With PBEsol+DMFT, we obtain for trigonal Cd2Mn2SeTe3 (P3m1) (remark: not the ground state) a calculated electronic band gap of 1.5 eV.
With DFT-PBEsol, we obtain for rhombohedral BaAg2Sn intermetallic (R-3m) a K0 of 43 GPa.
Calculations on orthorhombic strontium tin oxide (SrSnO3) (Cmcm) (uniaxial strain ε = +0.8% along [100]) with CHGNet 0.3.0+D3(BJ) (machine-learned potential) yield a cell volume per atom of 13 Å^3/atom. Experiment gives unstrained SrSnO3 (Pnma) a volume of 13.07 Å³/atom (diffraction).
With TM, we obtain for triclinic HfZrTaNb5S12 (P1) a CBM effective mass of 0.47 m_e.
Calculations on trigonal magnesium cadmium sulfide MgCd2S3 (P3m1) ((0001) plane strained biaxially by +1.2%) with DFT-PBEsol (remark: without LO-TO splitting) yield a highest optical phonon frequency at Γ of 350 cm-1.
With DFT-PBEsol, we obtain for tetragonal Ti3Pd5 intermetallic (P4/mmm) ((001) plane strained biaxially by +3%) a lowest ω_opt(Γ) (< 0 if imaginary) of 53.77 cm-1.
With DFT-r2SCAN, we obtain for rhombohedral InGeTe2 (R-3m) ((0001) plane strained biaxially by +1.5%) (remark: without LO-TO splitting) a highest optical phonon frequency at Γ of 142 cm-1.
Calculations on SnPb3STeSe2 (Pmm2) (+2% uniaxial strain along [100]) with PET-OMat-S (machine-learned potential) (remark: without LO-TO splitting) yield a highest optical phonon frequency at Γ of 176 cm-1.
With DFT-r2SCAN, we obtain for GeSi7 (P-4m2) (-3% uniaxial strain along [001]) a cell volume per atom of 20 Å^3/atom.
Calculations on Ta8Co3Si (P422) with DFT-r2SCAN yield a calculated electronic band gap of 0.0 eV.
With PET-OMat-S (machine-learned potential), we obtain for trigonal Cu2Au7 intermetallic (P-31m) a cell volume per atom of 17 Å^3/atom.
With DFT-PBEsol, we obtain for tetragonal copper zinc nitride Cu6Zn2N (P4/mmm) (remark: without LO-TO splitting) a highest optical phonon frequency at Γ of 723 cm-1.
Calculations on orthorhombic MgHg4STe4 (Imm2) (uniaxial strain ε = -3% along [001]) with N12 (remark: without LO-TO splitting) yield a highest optical phonon frequency at Γ of 294 cm-1.
With DFT-r2SCAN, we obtain for VWS2Te2 (P3m1) (remark: doubtful: it includes the strain energy of another functional's geometry) an E_f of -0.5 eV/atom.
Calculations on BiSc3Se6 (Pm) with HSE06+D3(BJ) yield a calculated Eg (direct) of 2.014 eV and a mh* (harmonic average over directions) of 0.774 m_e.
Calculations on trigonal magnesium cadmium zinc telluride Mg2CdZn3Te6 (P3m1) with HLE17 yield a calculated electronic band gap of 1.8 eV.
With DFT-PBEsol, we obtain for tetragonal dizirconium silicide (Zr2Si) (I4/mcm) a cell volume per atom of 19 Å^3/atom. In experiments on it, the volume is 19.39 Å³/atom (diffraction).
With r2SCAN+rVV10, we obtain for triclinic In2IClBr4 (P1) (remark: doubtful: it includes the strain energy of another functional's geometry) an enthalpy of mixing ΔH_mix from the Cm end members InClBr2 and InIBr2 of 0.933 meV/atom.
With DFT-r2SCAN, we obtain for trigonal gallium aluminum nitride GaAl5N6 (P3m1) (uniaxial strain ε = -1% along [0001]) a cell volume per atom of 11 Å^3/atom.
Calculations on ZnGa4As4S (R3m) with DFT-r2SCAN yield a cell volume per atom of 22 Å^3/atom.
With PET-OMat-S (machine-learned potential), we obtain for tetragonal calcium copper phosphide CaCu2P (I-4m2) an E_f of -0.5 eV/atom.
Calculations on rhombohedral In6NP4As (R3) ((0001) plane strained biaxially by +2%) with DFT-PBEsol yield a cell volume per atom of 24 Å^3/atom.
Calculations on trigonal magnesium mercury telluride MgHg3Te4 (P3m1) with DFT-PBEsol yield a cell volume per atom of 34 Å^3/atom.
Calculations on tetragonal CsK2AsO4 (I-42m) (under 10 GPa pressure) with DFT-HSE06 yield a calculated Eg (direct) of 6.128 eV.
With DFT (LDA), we obtain for cubic LiNbRhGa intermetallic (F-43m) a mh* (harmonic average over directions) of 0.238 m_e.
With DFT-HSE06, we obtain for cubic Ti3Pd intermetallic (Pm-3n) a density of electronic states g(E) within roughly 0.2 eV on either side of the Fermi level of 0.683 states/eV per atom.
With DSH, we obtain for monoclinic silver diphosphide (AgP2) (P2_1/c) ((100) plane strained biaxially by -1%) a calculated Eg (direct) of 1.285 eV.
Calculations on monoclinic lead mercury zinc selenide PbHg2ZnSe4 (Pm) with PET-MAD-S 1.6 (machine-learned potential) yield a polycrystalline shear modulus in the Voigt-Reuss-Hill approximation of 12.23 GPa, an isotropic Young's modulus in the Voigt–Reuss–Hill (VRH) scheme of 32.94 GPa, a ν (Hill average) of 0.346, a longitudinal wave speed cL in a polycrystal of 2.697 km s⁻¹, a transverse elastic wave velocity in the polycrystal of 1.308 km s⁻¹ and a Debye temperature from elastic constants of 142.9 K.
Calculations on monoclinic MoGeO2 (C2/m) ((010) plane strained biaxially by -1%) with MGGAC yield an average band velocity magnitude at EF of 6.596 10⁵ m/s.
With HSEsol, we obtain for monoclinic BaPAs (P2_1/m) (remark: doubtful: it relaxed to a cell whose proportions differ from the given one's by over 8%) a cell volume per atom of 26 Å^3/atom.
Calculations on RbAlSi (P63/mmc) (on the lattice of KAlSi) with vdW-DF3-opt2 yield a calculated electronic band gap of 0.3 eV.
With DFT-r2SCAN, we obtain for tetragonal vanadium platinum oxide VPtO4 (I4_1md) (remark: not the ground state; doubtful) a CBM effective mass of 2.31 m_e.